Calculated properties

HSE06 predicts that Sn2Pb2S3Se (Cm, #8) has a direction-averaged hole mass m_h (harmonic mean) of 0.128 m₀. r²SCAN+SOC predicts that LiGaSnS4 (I-4, #82) has a direction-averaged hole mass m_h (harmonic mean) of 0.741 m₀. r2SCAN predicts that BaPtP2 (P2/m, #10) has a cell volume per atom of 23.4 Å³ per atom. HSE06 predicts that Cu2Ga2Se3S (C2) (remark: doubtful: it includes the strain energy of another functional's geometry) has a ΔE_mix vs. I-42d CuGaSe2 and I-42d CuGaS2 of 4.468 meV/atom. PBEsol+SOC gives LaOs2Si2 (I4/mmm, #139) a calculated energy band gap of 0.00 eV. PBEsol predicts that ferroelectric NaNO2 (pressurized to 5 GPa) has a lattice parameter a of 3.247 Å, a b lattice parameter of 5.345 Å, a c-axis lattice parameter of 5.315 Å, a mass density of 2.484 g cm⁻³, an average distance from each atom to its closest neighbor of 1.533 Å and a distance from oxygen to the closest atom in its first coordination shell of 1.264 Å. When NaNO2 (Imm2) is measured, a = 3.502, b = 5.379, c = 5.521 Å (30 K, diffraction, on the paper's own axes). When NaNO2 (Imm2) at ambient pressure is measured, the density is 2.1 g/cm³ (300 K). r2SCAN gives Cu3VS3Se (R3m) a cell volume per atom of 20.0 Å³ per atom. LDA predicts that half-Heusler MgPtSb (F-43m, #216) has a D(E) averaged from about 0.4 eV below to about 0.4 eV above E_F of 0.419 states/eV per atom. HSE06 gives Na4H2O2BrCl (Pm) a calculated minimum direct band gap of 5.024 eV. PBEsol predicts that VMo5 (Cmmm, #65) has a dimensionless electron–phonon coupling λ_el-ph of 0.291 and a conduction-electron mean free path at 300 K of 15.13 nm. PBEsol gives InGa2AlSb4 (Amm2, #38) a bulk modulus B of 49 GPa. r²SCAN+D4 predicts that RbC (P-62m) has a cell volume per atom of 27.2 Å³ per atom.